Calculated properties

## Y2Fe2In (Cmmm), -0.8% biaxial strain in the (010) plane
HSE06 results
density of states N(E) averaged over approximately EF ± 0.2 eV: 0.529 states/eV per atom
elastic strain energy: 1.256 meV atom⁻¹
half-trace of the in-plane stress tensor (compression negative): -1.264 GPa

## HfZrI4Cl2 (C2), +2% biaxial strain in the (001) plane
HSE06+D3(BJ) results
computed minimum direct band gap: 0.750 eV

## Al5N3Sb2 (I4/mmm)
HSE06 results
remark: doubtful
density of states N(E) averaged over approximately EF ± 0.2 eV: 0.183 states/eV per atom

## carbon ditelluride (Pa-3)
r²SCAN+rVV10 results
computed minimum direct band gap: 1.481 eV

## copper aluminum ditelluride (R3m)
r²SCAN results
formation energy per atom: -0.35 eV atom⁻¹

## TiRh3 (P6_3/mmc)
HSE06 results
computed band gap Eg: 0.00 eV
measured: TiRh3 (Pm-3m): band gap = 0 eV (a metal, no gap)

## cubic hafnium(IV) nitride, +3% biaxial strain in the (110) plane, other dimensions held
SCAN results
computed band gap Eg: 1.32 eV
measured: unstrained Hf3N4 (cubic Th3P4 type, I-43d): band gap = 1.8 eV (nearly direct; spectroscopy combined with theory, soft X-ray spectroscopy)

## Ta5Mn4Fe (P4/mmm)
PBEsol results
transverse sound velocity vt of the polycrystalline aggregate: 2.746 km s⁻¹
θD from elastic constants: 381.2 K

## Sr2PtAuGa12 (I4/mmm), +3% biaxial strain in the (100) plane
r²SCAN results
density of states N(E) averaged over approximately EF ± 0.4 eV: 0.281 states/eV per atom
elastic strain energy: 12.34 meV atom⁻¹
half-trace of the in-plane stress tensor (compression negative): 3.276 GPa

## Cu3As2O8 (P-1), -2.25% uniaxial strain along [100]
HSE06 results
remark: not the ground state
cell length a: 4.959 Å
b: 5.648 Å
cell parameter along the c axis: 6.398 Å
crystal density: 4.914 g/cc
mean NN distance: 1.735 Å
shortest bond length from As to its first coordination sphere: 1.655 Å
measured: unstrained Cu3As2O8 (monoclinic, P21/c): density = 5.16 g/cm³

## strontium chloride (R-3m)
HSE06+D3 results
computed band gap Eg: 6.49 eV
measured: SrCl2 (Fm-3m): band gap = 7.5 eV (Cl K and L2)

## B4As3P (P-43m)
PBEsol results
Hill-averaged Poisson ratio: 0.149
Vickers hardness (empirical model): 20.43 GPa
polycrystalline longitudinal elastic wave velocity vl: 8.318 km s⁻¹
transverse sound velocity vt of the polycrystalline aggregate: 5.340 km s⁻¹
θD from elastic constants: 741.1 K